With DFT (PBEsol), we obtain for InCu2 [P-3m1] (at the lattice parameters of AgCu2) (remark: doubtful) a ⟨vF⟩ of 9.322 10⁵ m/s.

With WC, we obtain for RbFeBr4 [P4/mmm] a largest atomic spin magnetic moment of 3.457 μ_B.

With DFT (PBE), we obtain for ordered Ge1.5Si1.5N4 [C2] (biaxially strained by -2.4% in the (010) plane) a V/N of 10.4 Å³ per atom.

With MACE-MPA-0 (machine-learned potential), we obtain for HfSn3Se8 [I-42m] a V/N of 26.2 Å³ per atom.

With EAM (force field), we obtain for Co2CuAl3 [C2/m] (remark: doubtful: it relaxed to a cell whose proportions differ from the given one's by over 8%; without LO-TO splitting) a maximum zone-center phonon frequency (no LO-TO splitting) of 311 cm-1.

Calculations on HfWO5 [I4mm] with DFT (PBE) yield an average electron effective mass of 0.47 m_e.

Calculations on ordered PdSi0.5Ge0.5 [Pmc21] with SevenNet-0 (machine-learned potential) yield a K0 of 123 GPa.

With PET-OMat-S (machine-learned potential), we obtain for Cr2MnFe [P4/mmm] a frequency of the lowest Γ-point optical mode (negative values denote imaginary frequencies) of 119.3 cm-1.

With DFT (PBE), we obtain for ordered Hf0.5Zr0.5Se2 [P-4m2] (at the lattice parameters of HfTiSe4) a calculated E_gap of 0.20 eV.

With r2SCAN meta-GGA, we obtain for NbSTe [P-6m2] a density of states within about 0.2 eV of the Fermi energy of 1.155 states/eV per atom.

Calculations on YScF6 [P-3m1] with DFT (PBE) yield a formation energy from the elements of -3.95 eV/atom.

With DFT (PBEsol), we obtain for VTiSi [F-43m] a density of states within about 0.2 eV of the Fermi energy of 1.077 states/eV per atom, a ⟨vF⟩ of 3.231 10⁵ m/s, an electron spin polarization in an energy window around EF of -27.89 % and a largest atomic spin magnetic moment of 2.128 μ_B.

Calculations on FeCoNiAl [P4mm] with DFT (PBEsol) yield a total magnetic moment per atom of 1.09 μB per atom.

With r2SCAN meta-GGA, we obtain for ZrCoBi [F-43m] a V/N of 19.7 Å³ per atom.

Calculations on diopside (CaMgSi2O6) (biaxially strained by +2% in the (001) plane) with PBE+D3(BJ) yield a calculated E_gap of 5.03 eV.

With DFT-LDA, we obtain for GaAs [P63/mmc] a K0 of 84 GPa. In experiments on GaAs (F-43m), the bulk modulus is 74.8 GPa.

With SevenNet-l3i5 (machine-learned potential), we obtain for Hf4TiCN4 [R3m] (remark: without LO-TO splitting) a maximum zone-center phonon frequency (no LO-TO splitting) of 585 cm-1.

With DFT-LDA, we obtain for YBaCuFeO5 [P4mm] (+1.5% uniaxial strain along [001]) a total magnetic moment per atom of 0.45 μB per atom.

Calculations on Sn2S3Te [Ima2] with MACE-MPA-0 (machine-learned potential) yield a formation energy from the elements of -0.29 eV/atom.

With MS2, we obtain for zinc-blende Si0.5Ge0.5 (biaxially strained by +0.8% in the (110) plane) a strain-induced change in total energy of 1.936 meV atom⁻¹ and a mean in-plane stress (negative in compression) of 1.613 GPa.

Calculations on TiNiZn2 [Fm-3m] with DFT (PBE) yield a frequency of the lowest Γ-point optical mode (negative values denote imaginary frequencies) of 142.3 cm-1.

Calculations on gamma-TiCu [P4/nmm] with rev-vdW-DF2 yield a density of states within about 0.2 eV of the Fermi energy of 0.618 states/eV per atom and a ⟨vF⟩ of 3.718 10⁵ m/s.

With DFT (PBE), we obtain for RbBa4Sb3O [I4/mcm] (biaxially strained by +2% in the (001) plane) a V/N of 39.0 Å³ per atom.

Calculations on CsLiCdF4 [P4/mmm] (at the lattice parameters of CsLiCoF4) with r2SCAN+rVV10 yield a hole effective mass mh* harmonically averaged over directions of 1.168 m_e.

Calculations on CaMgF4 [Cmmm] (+2.4% [100] uniaxial strain) with HSE06@PBE yield a calculated minimum direct energy gap of 8.829 eV.

Calculations on ordered Mg0.5Zn0.5O [P3m1] (P3m1 ordered phase, 50% dissimilar pairs) with rigid-ion Morse (force field) yield a V/N of 11.8 Å³ per atom.

With revPBE, we obtain for RuCo2PtAl4 [Cmmm] (-1.5% biaxial strain in the (001) plane, other dimensions held) a density of states within about 0.2 eV of the Fermi energy of 0.332 states/eV per atom.

With DFT (PBEsol), we obtain for PrAu2Al2 [P4/nmm] (+1.5% biaxial strain in the (110) plane) (remark: doubtful) a density of states within about 0.2 eV of the Fermi energy of 1.868 states/eV per atom and a strain-induced change in total energy of -0.901 meV atom⁻¹.

Calculations on MoP [P63/mmc] (started as P63/mmc) with PET-MAD-S 1.6 (machine-learned potential) yield a V/N of 14.4 Å³ per atom. When MoP (P-6m2) is measured, the volume is 14.35 Å³/atom (diffraction).

Calculations on LiCaSn [P-6m2] with DFT (PBEsol) yield a V/N of 24.2 Å³ per atom.

With DFT (PBEsol), we obtain for β-CoAl a density of states within about 0.2 eV of the Fermi energy of 0.402 states/eV per atom, a Hill-averaged shear modulus GH of 118.9 GPa, an isotropic Young's modulus in the Voigt–Reuss–Hill (VRH) scheme of 296.2 GPa, an elastic constant C11 of 303.3 GPa, an elastic constant C12 of 139.7 GPa and an elastic constant C44 of 152.7 GPa. As measured, CoAl (Pm-3m) has a Young's modulus of 300 GPa (B2, 250 K).

Calculations on SnWO5 [Pm] with DFT (PBE) (remark: without LO-TO splitting) yield a maximum zone-center phonon frequency (no LO-TO splitting) of 854 cm-1.